Hf₂Mo₂N (hafnium molybdenum nitride) (Pmmm, no. 47) | r2SCAN | mass density 12.15 g/cc | ΔE vs. competing phases 66 meV atom⁻¹ | E_coh 6.56 eV per atom | density of states at the Fermi level 0.47 per eV per atom
Co₂Fe₆VO₈(PO₄)₃ (C2, no. 5) | r²SCAN+U | G 65 GPa | modulus of elasticity 169 GPa
AlWO₄ (aluminum tungsten oxide) (P-1, no. 2) | r2SCAN | formation energy -2.67 eV per atom
NbFe2 (Fd-3m), (311) surface | r²SCAN+rVV10 | surface energy γ 2.98 J/m2
SnV2O5 (Cmcm) | r²SCAN+U+rVV10 | net magnetic moment μ 0.00 Bohr magnetons per atom
CuFeSc₂O₅ (copper iron scandium oxide) (Pna2₁, no. 33) | r²SCAN+U | maximum magnetic moment on an individual atom 3.37 μ_B | saturation magnetization 0.00 T | FM stabilisation energy against the most favourable competing order -3 meV per magnetic atom
TaV2C2 (R-3m) | r2SCAN | net magnetic moment μ 0.00 Bohr magnetons per atom
Zn₄HfN₄ (zinc hafnium nitride) (Pnma, no. 62) | r2SCAN | mass density 7.61 g/cc | ΔE vs. competing phases 37 meV atom⁻¹ | E_coh 3.99 eV per atom
ScMo₂Re₂C₄ (scandium molybdenum rhenium carbide) (P-3m1, no. 164) | r2SCAN | mass density 11.02 g/cc | ΔE vs. competing phases 26 meV atom⁻¹ | E_coh 6.97 eV per atom | density of states at the Fermi level 0.26 per eV per atom
Cs₂PtI₆ (cesium platinum iodide) (Fm-3m, no. 225) | GLLB-SC | calculated difference between the direct and fundamental band gaps (GLLB-SC) 0.03 eV
TmFe2Te4 (P-3m1) | r2SCAN (remark: 4f moments left out) | maximum magnetic moment on an individual atom 3.42 μ_B | saturation magnetization 0.00 T | magnitude of the spin polarisation P at the Fermi energy 0.00 % | FM stabilisation energy against the most favourable competing order -244 meV per magnetic atom
Ca₂TaTe₄ (calcium tantalum telluride) (P-1, no. 2) | r2SCAN | mass density 5.78 g/cc | ΔE vs. competing phases 57 meV atom⁻¹ | E_coh 4.25 eV per atom | density of states at the Fermi level 0.19 per eV per atom
Cu₂VO₃ (copper vanadium oxide) (P-3, no. 147) | r²SCAN+U | mass density 6.13 g/cc | ΔE vs. competing phases 46 meV atom⁻¹ | density of states at the Fermi level 0.08 per eV per atom
MnF₃ (manganese fluoride) (R-3, no. 148) | r²SCAN+U | formation energy -2.76 eV per atom [experiment: MnF3 (C2/c): formation enthalpy = -256 kcal/mol (298 K, mass spectrometry and calorimetry)]
NiFeAl₂S₅ (nickel iron aluminum sulfide) (Cm, no. 8) | r²SCAN+rVV10 | formation energy -0.91 eV per atom
KGeSe₃ (Cc, no. 9) | r2SCAN | formation energy -0.69 eV per atom
ZnAlPO (P1, no. 1) | r²SCAN+rVV10 | formation energy -1.51 eV per atom
monoclinic Li₃Fe₂(PO₄)₃ | r²SCAN+U | V/N 11.1 Å³ per atom [experiment: Li3Fe2(PO4)3 (R-3): volume = 11.19 Å³/atom (diffraction)]
V6ZnIn (P4/mmm), (113) surface | r2SCAN | vacuum work function 4.12 eV
Mg₂HfV₂O₆ (magnesium hafnium vanadium oxide) (Pnma, no. 62) | r²SCAN+U | mass density 5.96 g/cc | ΔE vs. competing phases 74 meV atom⁻¹
ScCrF5 (C2/c) | r²SCAN+U | V/N 14.8 Å³ per atom
K₂Zn₃Po₄ (P-4m2, no. 115), no spin | r2SCAN | calculated band-gap energy 0.25 eV
W3N5 (Cm) | r2SCAN | formation energy -0.49 eV per atom
NaRuO₃ (sodium ruthenium oxide) (Pnma, no. 62) | HSE06 | calculated band-gap energy 1.37 eV